| Compound | Space group | System | Theory | Mean atomic volume [Å^3/atom] | experiment |
|---|---|---|---|---|---|
| Pt10SnGe | P-1 | - | MACE-MPA-0 (machine-learned potential) | 16.0 | - |
| Pt2PdGa | P4/mmm | - | LAK | 15.7 | - |
| HgCd₂MgSe₄ | I4̄2m | (001) plane strained biaxially by -1.2% | PET-MAD-S 1.6 (machine-learned potential) | 28.2 | - |
| Ru3Pt2Ni | P4/mmm | - | DFT (PBEsol) | 13.4 | - |
| PbAg₂BeSe₄ | I4̄ | - | r²SCAN+rVV10 | 24.8 | - |
| rock-salt TiN | Fm-3m | - | GFN1-xTB (tight binding) | 9.2 | volume 9.49 Å³/atom (diffraction) |
| GaIn₄P₄Sb | Imm2 | at 4.5 GPa | PET-MAD-S 1.6 (machine-learned potential) | 24.6 | - |
| TaMg₃N₃ | Cmcm | (100) plane strained biaxially by -2% | r2SCAN meta-GGA | 12.8 | - |
| Mg3STe2 | Imm2 | - | r2SCAN meta-GGA | 29.6 | - |
| Ag₃Cu | P6̄m2 | - | PET-OMat-S (machine-learned potential) | 16.4 | - |
| CdZn₃S₄ | P6₃mc | - | PET-OMat-S (machine-learned potential) | 21.6 | - |
| TiRuCoP2 | I-4m2 | - | r²SCAN+rVV10 | 12.9 | - |
| Cu₃Nb₂ | Immm | - | r²SCAN+SOC | 14.2 | - |
| RuPdF₆ | R3̄ | (0001) plane strained biaxially by -0.5% | SevenNet-0 (machine-learned potential) | 14.1 | - |
| Pb4STe3 | C2/m | - | optB88-vdW | 33.3 | - |
| Nb₃TiB₄ | Pmm2 | - | r2SCAN meta-GGA | 11.2 | - |